crystal & symmetry & system & method & remark & result & observed \\
\hline
ordered GaP$_{0.5}$Sb$_{0.5}$ & R3m, rhombohedral & - & HSE06 & - & cell volume per atom 24.5 A^3/atom & - \\
ZnRb$_2$Cl$_4$ & I4/mmm, tetragonal & in the Rb$_2$CdCl$_4$ lattice & HSE06+BSE & - & binding energy of the first direct exciton 0.982 eV; excitation energy of the lowest-lying bright excitonic state 4.065 eV; n$_{BSE}$(589 nm) 1.809 & - \\
Ba2AuAs & R-3m & - & LDA & doubtful & directional harmonic mean hole mass ⟨1/m$_h$*⟩⁻¹ 0.774 m_e & - \\
TiZrCrRu & P4mm & - & WC & - & net magnetic moment μ 0.37 μB/atom & - \\
GaAl$_3$InCuO$_8$ & R3m, rhombohedral & -0.5% (0001) biaxial strain & M06 & - & calculated E$_{gap}$ 2.24 eV & - \\
ZrHf$_2$N$_2$ & R$\bar{3}$m, rhombohedral & - & PET-MAD-S 1.6 (machine-learned potential) & - & c$_{44}$ 109.7 GPa; Poisson's ratio (Voigt–Reuss–Hill average) 0.249; speed of sound (longitudinal, polycrystalline) 5.388 km s⁻¹; transverse acoustic velocity v$_T$ in polycrystalline form 3.114 km s⁻¹; Debye characteristic temperature from elastic data 426.2 K & - \\
AlB$_2$As$_3$ & P3m1, trigonal & - & PBEsol & without LO-TO splitting & highest-frequency Γ mode without LO–TO splitting 659 1/cm & - \\
LuInSe2 & R3m & - & N12 & - & calculated E$_g$^dir 1.592 eV & - \\
Pt & Fm$\bar{3}$m, cubic & uniaxial strain ε = +2% along [001] & OFR2 & - & cell volume per atom 15.2 A^3/atom & unstrained Pt (Fm-3m): volume = 15.09 Å³/atom (diffraction) \\
La2Ag2O5 & C2/m & at 4 GPa & r2SCAN & - & density of states within about 0.2 eV of the Fermi energy 0.262 states/eV per atom & - \\
AuRb$_3$I$_2$ & I4/mmm, tetragonal & - & r²SCAN+D3(BJ) & - & wavenumber of the lowest-lying optical phonon at the Brillouin zone centre (negative if imaginary) 17.37 1/cm; mean electronic dielectric constant ε$_∞$ 2.969; directionally averaged long-wavelength refractive index 1.723; extraordinary minus ordinary refractive index -0.008 & - \\
CuNiIr & P3m1, trigonal & - & HSE06 & - & net magnetic moment μ 0.48 μB/atom & - \\
In$_4$B$_2$As$_3$Sb$_3$ & P3m1, trigonal & - & PBEsol & - & cell volume per atom 26.1 A^3/atom & - \\
Sn$_2$CaAs & P4/mmm, tetragonal & in the CaSn$_2$Sb lattice & MACE-MPA-0 (machine-learned potential) & without LO-TO splitting & highest-frequency Γ mode without LO–TO splitting 126 1/cm & - \\
NaH2N & P-421m & -1.5% biaxial strain in the (001) plane, other dimensions held & rVV10 & - & energy difference ΔE with respect to the unstrained lattice 1.022 meV per atom; average in-plane stress (tensile positive) -1.158 GPa & - \\
TiGe$_2$O$_6$ & P$\bar{3}$1m, trigonal & - & LDA & - & G$_H$ 142.7 GPa; VRH Young's modulus 359.1 GPa; c$_{11}$ 449.5 GPa; c$_{12}$ 181.3 GPa; c$_{13}$ 165.6 GPa & - \\